{"formula": "rhombohedral AlIn6Sb7", "sg": "R3m, rhombohedral", "case": "+0.75% uniaxial strain parallel to [1-100]", "xc": "hybrid DFT (HSE06)", "theoretical band gap [eV]": 0.45}
{"formula": "rhombohedral Cu3PtCo3", "sg": "R3m, rhombohedral", "xc": "SevenNet-l3i5 (machine-learned potential)", "lowest optical phonon at the zone centre (negative if imaginary) [cm⁻¹]": 42.43}
{"formula": "hexagonal Al5Cr", "sg": "P-62m, hexagonal", "xc": "DFT (r2SCAN)", "density of states within about 0.2 eV of the Fermi level [states/eV per atom]": 0.641, "spin polarisation near the Fermi level [%]": -69.81, "largest spin moment on one atom [μB]": 1.987}
{"formula": "monoclinic Sn2HfS4Se2", "sg": "Cm, monoclinic", "xc": "r²SCAN+D3(BJ)", "hole mass (harmonic mean over directions) [m_e]": 0.445}
{"formula": "In2GaS", "sg": "Cmcm", "case": "-2% biaxial strain in the (010) plane", "xc": "hybrid DFT (HSE06)", "density of states within about 0.2 eV of the Fermi level [states/eV per atom]": 0.281, "mean in-plane stress, positive in tension [GPa]": -2.171}
{"formula": "monoclinic B2S2O9", "sg": "C2, monoclinic", "case": "pressurized to 1.5 GPa", "xc": "PBEsol+D3(BJ)", "theoretical band gap [eV]": 7.62}
{"formula": "MgRh6Pt", "sg": "C2/m", "xc": "DFT (LDA)", "remark": "doubtful: the average over energy may be far from the value at the Fermi level itself, and can even change the other way", "density of states within about 0.2 eV of the Fermi level [states/eV per atom]": 1.196}
{"formula": "MoCo3Si5", "sg": "P3m1", "case": "on the lattice of MoPt3Si5", "xc": "r²SCAN+rVV10", "remark": "doubtful: a control may not isolate what it is meant to, or may not be quite as described", "density of states within about 0.2 eV of the Fermi level [states/eV per atom]": 0.429}
{"formula": "rhombohedral molybdenum triboride", "sg": "R-3m, rhombohedral", "xc": "DFT-PBEsol", "energy of formation [eV per atom]": -0.34}
{"formula": "monoclinic Sn4Cu3Ag9", "sg": "Pm, monoclinic", "case": "(010) biaxial strain, ε∥ = -4.5%, ε⊥ = 0", "xc": "DFT (r2SCAN)", "remark": "doubtful", "energy relative to the unstrained cell [meV/atom]": 55.66}
{"formula": "C14H18Cu2Cl4N2", "sg": "C2/m", "xc": "HSE06+D3", "volume [Å³ per atom]": 11.2}
{"formula": "NaNbO2", "sg": "P-6m2", "xc": "DFT-PBEsol", "remark": "without LO-TO splitting", "top optical phonon [cm⁻¹]": 630}
{"formula": "vanadium(IV) oxide(R)", "xc": "DFT (r2SCAN)", "density of states within about 0.2 eV of the Fermi level [states/eV per atom]": 0.458, "spin polarisation near the Fermi level [%]": 100, "largest spin moment on one atom [μB]": 1.118}
{"formula": "Sc2In2BN5", "sg": "R3m", "xc": "GW (G0W0 from r²SCAN)", "theoretical smallest direct gap [eV]": 2.176}
{"formula": "tetragonal ZnRb2Cl2Br2", "sg": "I4/mmm, tetragonal", "xc": "DFT (LDA)", "energy of formation [eV per atom]": -1.82}
{"formula": "rhombohedral MgK2C2O6", "sg": "R-3m, rhombohedral", "xc": "DFT (r2SCAN)", "energy of formation [eV per atom]": -2.09}
{"formula": "orthorhombic mercuric tungstate", "sg": "Cmcm, orthorhombic", "xc": "DFT (LDA)", "remark": "doubtful: it includes the strain energy of another functional's geometry", "energy of formation [eV per atom]": -1.83, "measured": "HgWO4 (C2/c): formation enthalpy = -937 kJ/mol (298 K)"}
{"formula": "SnS", "sg": "P63/mmc", "case": "at 1.5 GPa", "xc": "hybrid DFT (HSE06)", "remark": "doubtful: it includes the strain energy of another functional's geometry", "enthalpy relative to the rocksalt structure [meV/atom]": 92.15}
{"formula": "B2 MnNi", "case": "+0.5% equibiaxial strain in (001)", "xc": "DFT (r2SCAN)", "volume [Å³ per atom]": 12.5, "measured": "unstrained MnNi (Pm-3m): volume = 13.23 Å³/atom (diffraction)"}
{"formula": "Ba4PbSeI2", "sg": "P2/m", "case": "-1.5% biaxial strain in the (001) plane", "xc": "DFT-PBEsol", "energy relative to the unstrained cell [meV/atom]": 2.192, "mean in-plane stress, positive in tension [GPa]": -0.494}
{"formula": "SrCaO2", "sg": "P-3m1", "xc": "hybrid DFT (HSE06)", "density [g/cm³]": 4.335, "mean distance to the nearest neighbour [Å]": 2.481, "lattice constant a [Å]": 3.427, "lattice constant c [Å]": 24.05}
{"formula": "orthorhombic ordered HgSn0.5Si0.5P2", "sg": "Ama2, orthorhombic", "xc": "hybrid DFT (HSE06)", "remark": "doubtful: it includes the strain energy of another functional's geometry", "energy relative to the I-4 order [meV/atom]": 43.49}
{"formula": "Bi2AlS4I", "sg": "C2/m", "case": "+2% biaxial strain in the (001) plane", "xc": "DFT-PBEsol", "onset of strong absorption (10 per μm) [eV]": 2.240, "reflectance at 589 nm [%]": 38.24, "refractive index at 589 nm": 4.218, "extinction coefficient at 589 nm": 0.300, "refractive index at 193 nm": 1.548, "extinction coefficient at 193 nm": 1.343}
{"formula": "BaPdSiGe2", "sg": "I4mm", "case": "+2.25% biaxial strain in the (001) plane, other dimensions held", "xc": "DFT (LDA)", "density of states within about 0.2 eV of the Fermi level [states/eV per atom]": 0.403}